Calculated properties

We ran DFT-PBE on CdMgO4Zn2 (Amm2) (+2.4% (001) biaxial strain) and found that its longest center-to-vertex distance in the O coordination polyhedron is 2.268 Å and its out-of-plane strain ε⊥ for the (001) orientation is -2.298 %. When C2GaV (P3m1) is calculated with DFT-PBEsol, the computed band gap Eg is 0.42 eV. When ZnSnO3 (R32) is calculated with MACE-MPA-0 (machine-learned potential), the isotropic shear modulus μ (Hill approximation) is 49.77 GPa, the Hill Young's modulus EH is 135.0 GPa, the second-order elastic constant C11 is 246.5 GPa, the second-order elastic constant C12 is 141.7 GPa, the second-order elastic constant C13 is 101.0 GPa and the second-order elastic constant C33 is 238.2 GPa. We ran DFT (LDA) on NbO4Sb (Cmmm) and found that its ΔHf is -2.23 eV atom⁻¹. When CoNiRu2 (P-6m2) (at the lattice parameters of MoRu2Ni) is calculated with DFT-PBE, the intraband plasma energy for polarisation parallel to the c axis is 3.749 eV, the ⟨ρλ⟩ (orientational average) is 6.950 10⁻¹⁶ Ω m², the basal-plane ρλ is 5.694 10⁻¹⁶ Ω m² and the c-axis resistivity–mean free path product is 12.43 10⁻¹⁶ Ω m². We ran DFT-PBE on PbSn (R-3m) (+3% (10-10) biaxial strain) and found that its a is 3.402 Å, its lattice parameter c is 17.82 Å, its mass per unit volume is 8.823 g/cc, its mean distance to the closest neighbouring atom is 3.402 Å, its shortest Sn–neighbor distance in the first coordination shell is 3.402 Å and its longest center-to-vertex distance in the Sn coordination polyhedron is 3.657 Å. When ordered GaP0.75As0.25 (Cm) is calculated with HSE06@PBE, the computed direct gap Eg,dir is 2.234 eV. When Au3Be3HgMn (R3) is calculated with PET-OMat-S (machine-learned potential), the V/N is 14.6 A^3/atom. We ran DFT-r2SCAN on ordered Ge0.5Si0.5O2 (I41md) (remark: doubtful: it includes the strain energy of another functional's geometry) and found that its ΔHf is -2.36 eV atom⁻¹. When HfN6Ti3Zr2 (C2/m) is calculated with PET-OMat-S (machine-learned potential), the V/N is 10.9 A^3/atom. When AuCrV2 (P4/mmm) is calculated with MACE-MPA-0 (machine-learned potential) (remark: doubtful: it relaxed to a cell whose proportions differ from the given one's by over 8%), the V/N is 14.1 A^3/atom. We ran GFN1-xTB (tight binding) on Co3NiSi8 (Cmmm) and found that its V/N is 13.9 A^3/atom. We ran DFT-PBE on Ge2IrRu7Si6 (Pm) and found that its mass per unit volume is 8.970 g/cc, its mean distance to the closest neighbouring atom is 2.458 Å, its a is 5.824 Å, its unit-cell edge length b is 3.001 Å, its lattice parameter c is 12.86 Å and its conventional unit cell angle β is 90.43 °. When B1 lanthanum arsenide is calculated with PBE+D4, the V/N is 29.0 A^3/atom. In experiments on it, the volume is 29.09 Å³/atom (diffraction). When In2N5Sc2Y (R-3m) (+1% uniaxial deformation along [1-100]) is calculated with MACE-MPA-0+D3(BJ) (machine-learned potential), the E_strain is 1.122 meV atom⁻¹ and the axial stress under uniaxial loading (tensile positive) is 2.885 GPa. We ran DFT-PBE on Bi2FeMnO6 (P4/mmm) and found that its a is 3.860 Å, its lattice parameter c is 7.815 Å, its mass per unit volume is 8.910 g/cc, its mean distance to the closest neighbouring atom is 2.090 Å, its shortest Mn–neighbor distance in the first coordination shell is 1.930 Å and its longest center-to-vertex distance in the Mn coordination polyhedron is 1.931 Å. When CoMnPdPt (Pmmm) is calculated with MACE-MPA-0 (machine-learned potential) (remark: without LO-TO splitting), the highest phonon wavenumber at q = 0 (without LO–TO splitting) is 210 1/cm. When tin dioxide (Fd-3m) is calculated with GW (G0W0 from PBE), the computed direct gap Eg,dir is 3.340 eV. Experimentally, SnO2 (P42/mnm) has a band gap of 3.6 eV (bulk). We ran DFT-PBEsol on Al2CoPt2 (Imm2) and found that its density of states N(E) averaged over approximately EF ± 0.2 eV is 0.640 states/eV per atom. We ran DFT-PBE on ordered Sn0.25Si0.75 (C2/m) and found that its density of states N(E) averaged over approximately EF ± 0.2 eV is 0.198 states/eV per atom. We ran MEAM (force field) on FeNi (R-3m) (+1% uniaxial deformation along [11-20]) and found that its E_strain is 0.710 meV atom⁻¹ and its axial stress under uniaxial loading (tensile positive) is 1.929 GPa. We ran DFT-PBE on a nanosheet of Hf2S3Se3Zr (uniaxial strain εxx = +0.5%, x ∥ shortest lattice vector) and found that its computed direct gap Eg,dir is 0.704 eV. When CCo2O (P-6m2) is calculated with SevenNet-0 (machine-learned potential), the second-order elastic constant C44 is 13.50 GPa and the νH is 0.450. When SnTi3 (Pm-3m) (-1.5% uniaxial deformation along [001]) is calculated with SevenNet-l3i5 (machine-learned potential), the E_strain is 0.465 meV atom⁻¹ and the axial stress under uniaxial loading (tensile positive) is -0.528 GPa. When ordered Sn1.5Ge0.5C (P3m1) is calculated with PET-OMat-S (machine-learned potential), the ΔHf is 0.65 eV atom⁻¹. When rock-salt scandium nitride (+3% (001) biaxial strain) is calculated with PET-OMat-S (machine-learned potential) (remark: without LO-TO splitting), the highest phonon wavenumber at q = 0 (without LO–TO splitting) is 335 1/cm. In experiments on ScN (Fm-3m), the highest zone-centre phonon is 340.7 cm⁻¹ (film, spectroscopic ellipsometry). We ran PBE0@PBE on Ca2H3O6P (P-62m) (uniaxial ε_[0001] = +3.6%, ε⊥ = 0) and found that its computed direct gap Eg,dir is 4.290 eV. We ran DFT (LDA) on Ga2InSb3 (P3m1) and found that its second-order elastic constant C44 is 23.96 GPa, its νH is 0.283, its empirically predicted hardness HV is 3.895 GPa, its longitudinal wave velocity of the polycrystalline aggregate is 3.870 km s⁻¹, its polycrystalline transverse sound velocity is 2.128 km s⁻¹ and its Debye temperature (elastic) is 227.0 K. When AlBiFe2O6 (R3) (-0.8% (0001) biaxial strain) is calculated with DFT-PBE, the a is 5.216 Å, the lattice parameter c is 14.26 Å, the mass per unit volume is 6.581 g/cc, the mean distance to the closest neighbouring atom is 1.976 Å, the shortest Al–neighbor distance in the first coordination shell is 1.951 Å and the longest center-to-vertex distance in the Al coordination polyhedron is 1.957 Å. When ordered Ge0.25Si0.75 (P-4m2) (+1% (100) biaxial strain) is calculated with GFN1-xTB (tight binding), the lowest ω_opt(Γ) (< 0 if imaginary) is 103.7 1/cm. When WC-type molybdenum mononitride (P-6m2) is calculated with MACE-MPA-0 (machine-learned potential), the lowest ω_opt(Γ) (< 0 if imaginary) is 513.7 1/cm. We ran DFT-r2SCAN on PtS4Sn (P3m1) and found that its hole conductivity effective mass (directional harmonic mean) is 1.312 m_0.